Calculated properties

[MACE-MPA-0 (machine-learned potential)] NaBiTi2O6 [C2/m]: V/N = 15.9 Å³ per atom
[PET-OMAD-S (machine-learned potential)] NaSrAs [F-43m]: V/N = 30.4 Å³ per atom; vs experiment: NaSrAs (P-62m): volume = 27.04 Å³/atom (diffraction)
[PET-OMat-S (machine-learned potential)] TiPdGe [No. 189], uniaxial [11-20] strain of -1%: V/N = 15.8 Å³ per atom; vs experiment: unstrained TiPdGe (P-62m): volume = 15.52 Å³/atom (293 K, diffraction)
[r2SCAN+D3(BJ)] InGa5P3Sb3 [No. 156], (11-20)-plane biaxial strain: -1%: V/N = 24.6 Å³ per atom